## tetragonal HfTaMo2 (P4/mmm, No. 123)
DFT-PBEsol results
intrinsic resistivity at 300 K: 13 micro-ohm cm

## monoclinic AlIn3P3Sb (Pm, No. 6)
DFT-PBEsol results
longitudinal sound speed in the polycrystalline material: 4.727 km s⁻¹
aggregate shear-wave velocity VS: 2.579 km s⁻¹
Debye temperature from elastic constants: 288.8 K

## tetragonal CuH4WNS4 (I-4, No. 82)
r²SCAN+rVV10 results
remark: doubtful: it includes the strain energy of another functional's geometry
E_form: -0.5 eV atom⁻¹

## orthorhombic Ni3S (Cmcm, No. 63)
DFT-PBEsol results
B0: 165 GPa

## CsMgCuSe2 (Cmme)
mBJ results
CBM effective mass: 0.45 mₑ

## tetragonal Na2SrSbF (P4/mmm, No. 123)
r²SCANh results
calculated Eg^dir: 1.885 eV

## YScSe2 (R3m)
hybrid DFT (HSE06) results
E_form: -1.9 eV atom⁻¹

## Si2CGe (I-42d)
PBEsol on HSE06 bands + SOC results
hole mobility in the ab plane at 300 K: 69.16 cm²/Vs
hole drift mobility μp (∥ c, T = 300 K): 69.74 cm²/Vs
mean mobility of holes parallel to the strained plane at 300 K: 69.16 cm²/Vs
hole mobility μ⊥ at 300 K (perpendicular to the strain plane): 69.74 cm²/Vs

## tetragonal TiNbSe (P4/nmm, No. 129)
vdW-DF3-opt2 results
volume: 18 Å3/atom

## rhombohedral BaAu (R-3m, No. 166)
DFT-PBEsol results
volume: 39 Å3/atom
lab value: BaAu (Pnma): volume 32.83 Å³/atom (diffraction)

## NaRhSe2 (P-3m1)
EV93 results
CBM effective mass: 0.33 mₑ

## trigonal MgHgZnSe3 (P3m1, No. 156), -3% (11-20) biaxial strain
r²SCAN+D4 results
calculated Eg^dir: 0.718 eV

## tetragonal Zr8Pd (I4/mmm, No. 139)
DFT-PBEsol results
C33: 125.1 GPa
C44: 32.77 GPa
Poisson's ratio (Voigt–Reuss–Hill average): 0.393
longitudinal sound speed in the polycrystalline material: 4.325 km s⁻¹
aggregate shear-wave velocity VS: 1.816 km s⁻¹
Debye temperature from elastic constants: 221.9 K

## rhombohedral Rb4CsH5 (R-3m, No. 166)
PET-MAD-S 1.6 (machine-learned potential) results
lowest Γ-point phonon frequency excluding acoustic modes (imaginary reported as negative): 32.24 1/cm

## trigonal PbSi2Ge3 (P3m1, No. 156), lattice parameters set to SnSi2Ge3 values
DFT-PBEsol results
lowest Γ-point phonon frequency excluding acoustic modes (imaginary reported as negative): 21.42 1/cm

## rhombohedral Mn2Pb3Se2Te3 (R3m, No. 160)
SevenNet-l3i5 (machine-learned potential) results
remark: not the ground state
B0: 41 GPa

## hexagonal Co4PtNi (P6/mmm, No. 191)
hybrid DFT (HSE06) results
volume: 12 Å3/atom

## monoclinic K2YBiSe3S (Pm, No. 6)
DFT-PBEsol results
volume: 28 Å3/atom

## orthorhombic Hg3Se2Te (Imm2, No. 44)
PET-MAD-S 1.6 (machine-learned potential) results
remark: without LO-TO splitting
maximum zone-center phonon frequency (no LO-TO splitting): 167 1/cm

## tetragonal MgInAlTe4 (I-4, No. 82), uniaxial strain ε = -2% along [100]
DFT (r2SCAN) results
remark: without LO-TO splitting
maximum zone-center phonon frequency (no LO-TO splitting): 321 1/cm

## Na2ZnSiTe4 (I-4)
hybrid DFT (HSE06) results
calculated Eg^dir: 2.618 eV
directionally averaged hole effective mass (harmonic mean): 0.448 mₑ

## rhombohedral SnCl3 (R-3, No. 148)
optB88-vdW results
remark: without LO-TO splitting
maximum zone-center phonon frequency (no LO-TO splitting): 343 1/cm

## hexagonal KBaSb (P63/mmc, No. 194)
DFT (r2SCAN) results
Debye temperature from elastic constants: 172.9 K

## hexagonal GeSe2 (P63mc, No. 186)
DFT (LDA) results
remark: doubtful: it relaxed to a cell whose proportions differ from the given one's by over 8%
volume: 21 Å3/atom

## tetragonal SrMn2Bi2 (I4/mmm, No. 139), at p = 0.5 GPa
r²SCAN+rVV10 results
net magnetization: 0.0 Bohr magnetons per atom

## trigonal Ga3PAs2 (P3m1, No. 156), uniaxial strain ε = +1.5% along [0001]
RS-DDH results
calculated band gap: 1.2 eV

## ZrZnGa (F-43m)
DFT-PBEsol results
Debye temperature from elastic constants: 331.2 K

## tetragonal W2Rh3Zn (P4/mmm, No. 123)
DFT-PBEsol results
intrinsic resistivity at 300 K: 10 micro-ohm cm

## CaZnSi (Imma)
PET-OMAD-S (machine-learned potential) results
volume: 18 Å3/atom

## orthorhombic MoRh2 (Cmcm, No. 63), lattice parameters set to MoPd2 values
vdW-DF3-opt1 results
electronic density of states near the Fermi level (within about 0.2 eV): 0.995 states/eV per atom

## hexagonal AgZr6Sn (P-6m2, No. 187)
PET-OMAD-S (machine-learned potential) results
lowest Γ-point phonon frequency excluding acoustic modes (imaginary reported as negative): 69.46 1/cm

## rhombohedral Ba4SSe3 (R-3m, No. 166)
PET-MAD-S 1.6 (machine-learned potential) results
modulus of rigidity (Hill average): 24.85 GPa
Young's modulus (Voigt–Reuss–Hill average): 61.97 GPa
C11: 72.55 GPa
C12: 22.00 GPa
C13: 28.16 GPa
C33: 65.35 GPa